Calculated properties

When MgZnO2 [Cmmm] (+0.5% biaxial strain in the (001) plane) is calculated with PET-MAD-S 1.6 (machine-learned potential), the volume is 12.4 Å³ per atom.
When Hg2Sn4Se5Te [P3m1] is calculated with LDA, the volume is 25.2 Å³ per atom.
We ran WC on Sc2TiGaC [No. 123] and found that its volume is 16.2 Å³ per atom.
We ran PET-MAD-S 1.6+D3(BJ) (machine-learned potential) on SrN3Cl [No. 11] and found that its volume is 16.7 Å³ per atom.
When Zr2ZnAgIn2 [P-6m2] is calculated with HISS, the volume is 20.0 Å³ per atom.
We ran HSE06 on Nb5Mo3 [No. 123] and found that its volume is 16.7 Å³ per atom.
We ran PBEsol on NaSr2InI2Br4 [P1] (at 2 GPa) and found that its volume is 32.0 Å³ per atom.
When WV2SiC4 [No. 156] is calculated with PET-OMAD-S (machine-learned potential), the volume is 11.3 Å³ per atom.
When Hf3TiP4 [P3m1] is calculated with r2SCAN-L, the volume is 17.4 Å³ per atom.
When ScMnAu4 [No. 123] is calculated with PET-OMat-S (machine-learned potential), the volume is 17.8 Å³ per atom.
We ran r2SCAN+SOC on ordered Rb0.5Li0.5Br [No. 71] (-1.5% uniaxial deformation along [100]) and found that its volume is 31.3 Å³ per atom. In experiments on unstrained Rb0.5Li0.5Br (Cmcm), the volume is 31.56 Å³/atom (diffraction).
When Mg2AlSn [I4/mmm] is calculated with r2SCAN+D3(BJ), the volume is 20.4 Å³ per atom.